Simulation summary

[MACE-MPA-0+D3(BJ) (machine-learned potential)] Ga2SeS (R3m, No. 160), two-dimensional (2D) nanosheet, layer count 1: cleavage energy Ecl = 0.32 J/m2
[PBE+D3(BJ)] Sn3SiGe4 (P-43m), Ga substituting for Si, 1 in 4 (remark: doubtful): DOS within ~0.4 eV of EF = 0.121 states/eV per atom
[DFT (PBEsol)] W14TaMo (I-42m, No. 121): DOS within ~0.4 eV of EF = 0.443 states/eV per atom, ΔE_mix vs. P-4m2 W7Mo and P-4m2 W7Ta = -2.933 meV/atom
[DFT (PBE)] LiAlS2(11-20) surface (R3m, No. 160), 7.6 Å thick film: ionisation energy = 6.10 eV
[SevenNet-l3i5+D3(BJ) (machine-learned potential)] InGaPAs (R3m), Ge substituting for As (next to 4 Ga), 1 in 8: substitution energy = 0.79 eV
[DFT-LDA] galena (PbS) (Fm-3m, No. 225), (110)-oriented surface, 10.6 Å thick film: γ_surf = 0.64 J/m2
[DFT (PBEsol)] LaPt5 (P6/mmm), Sr substituting for La, 1 in 6: substitution energy = 1.36 eV
[r2SCAN meta-GGA] FeCoB(110) surface (Fmmm, No. 69), 7.1 Å thick film (remark: doubtful: it includes the strain energy of another functional's geometry): γ_surf = 2.62 J/m2
[DFT (PBEsol)] delafossite PdCoO2 (R-3m), (11-20) surface, 8.4 Å film: mean nearest-neighbor separation = 1.884 Å, vertical distance between the film's topmost and bottommost nuclei = 7.008 Å, shortest interatomic contact = 1.824 Å
[DFT (PBEsol)] TiNb4AlC2 (P-6m2), Pb substituting for Al, 1 in 4 (remark: doubtful: the cells may differ in a second way, such as a distortion that only some of them made, so their differences needn't come from the stated change): substitution energy = 1.02 eV
[DFT (PBE)] CdZnS2(11-20) surface (R3m, No. 160), 8.0 Å thick film: γ_surf = 0.31 J/m2
[DFT (PBE)] BAlN2 (P-4m2, No. 115), Ge incorporated on the Al sublattice, ε_biaxial = -1%, strain plane (001) in the ordered-cell basis, doping level 1/8 (remark: doubtful: it includes the strain energy of another functional's geometry): substitution energy = 4.86 eV
[DFT-LDA] spinel ZnNi2O4: average volume per atom = 9.4 A^3/atom
[DFT (PBEsol)] In2ScGaO6 (R3, No. 146): CBM effective mass = 0.29 m_e
[r2SCAN meta-GGA] covellite CuS: DOS within ~0.4 eV of EF = 0.287 states/eV per atom
[vdW-DF2] Li2TaNbO6 (R3, No. 146): ΔE_mix vs. R3c LiNbO3 and R3c LiTaO3 = 1.898 meV/atom
[DFT (PBE)] hcp Ir (P6_3/mmc, No. 194): length of lattice vector a = 2.750 Å, c = 4.453 Å
[DFT (PBE)] BaAl4 (I4/mmm), (100) surface, 13.7 Å film: mean nearest-neighbor separation = 2.858 Å, vertical distance between the film's topmost and bottommost nuclei = 11.65 Å, shortest interatomic contact = 2.660 Å
[optB88-vdW] PtAs2 (C2/m, No. 12) (remark: doubtful: it includes the strain energy of another functional's geometry): enthalpy of formation = -0.04 eV per atom; vs measured: PtAs2 (Pa-3): formation enthalpy = -176 kJ/mol (give or take 0.051, at 298 K, from decomposition pressures by torsion effusion)
[DFT (PBEsol)] HfTiVN3 (P3m1, No. 156), neutral Ti vacancy, 24-site supercell: DOS within ~0.4 eV of EF = 0.392 states/eV per atom
[r2SCAN meta-GGA] InAl5N6 (R3), neutral N vacancy (site 4 of 4), 24-atom cell: total spin moment ms of the cell = 0.968 Bohr magnetons, maximum local spin moment = 0.056 Bohr magnetons
[DFT (PBE)] rock-salt HfN (Fm-3m): DOS within ~0.2 eV of EF = 0.299 states/eV per atom, mean Fermi velocity ⟨vF⟩ = 11.00 10⁵ m/s
[DFT (PBEsol)] Ga2PAs (C2/m, No. 12): length of lattice vector a = 13.18 Å, b lattice parameter = 3.914 Å, c = 6.781 Å, D_calc = 4.727 g/cm³, mean nearest-neighbor separation = 2.353 Å, interaxial angle β in the conventional cell = 99.87 deg
[r2SCAN meta-GGA] pyrochlore La2Ti2O7 (Fd-3m), neutral La vacancy, 44-atom cell, from the pure elements: ΔEf = 13.10 eV